Formula & Space group & Case & Functional & Remark & B_0 [GPa] & lab value \\
\hline
intermetallic IrNi3 & R-3m & - & SevenNet-0 (machine-learned potential) & - & 247 & - \\
intermetallic Mg3Bi2 & Pn-3m & - & SevenNet-0 (machine-learned potential) & - & 24 & Mg3Bi2 (P-3m1): bulk modulus 38.4 GPa (resonant ultrasound spectroscopy) \\
ordered Sc0.5In0.5N & R-3m & - & PW91 & - & 178 & - \\
ordered W0.75Mo0.25O3 & P4/mmm & - & SevenNet-0 (machine-learned potential) & - & 217 & - \\
NaLiZr4O8 & F-43m & - & PET-OMat-S (machine-learned potential) & - & 99 & - \\
intermetallic Cs3Sr & Pm-3m & - & PBEsol & - & 3 & - \\
RuTeSe & Pmn2_1 & - & r2SCAN & - & 125 & - \\
ordered Ba0.5Sr0.5MnO3 & Fm-3m & - & PBEsol & not the ground state & 181 & - \\
ordered AlP0.6As0.4 & R3m & - & GFN1-xTB (tight binding) & - & 69 & - \\
intermetallic TiReFeNi & P4mm & - & MACE-MPA-0 (machine-learned potential) & - & 182 & - \\
SiSe2 & P3_221 & - & PBEsol & - & 28 & - \\
Ga2NP & P3m1 & - & r2SCAN & - & 116 & - \\
intermetallic GaBi & F-43m & at the lattice parameters of GaSb & PET-MAD-S 1.6 (machine-learned potential) & - & 66 & - \\
yttrium indium nitride YIn2N3 & P-3m1 & - & PBE & - & 156 & - \\
ordered Sn0.25Ge0.75Se & C2/m & - & PET-MAD-S 1.6 (machine-learned potential) & - & 51 & - \\
intermetallic PtAu & R-3m & - & r2SCAN & - & 210 & - \\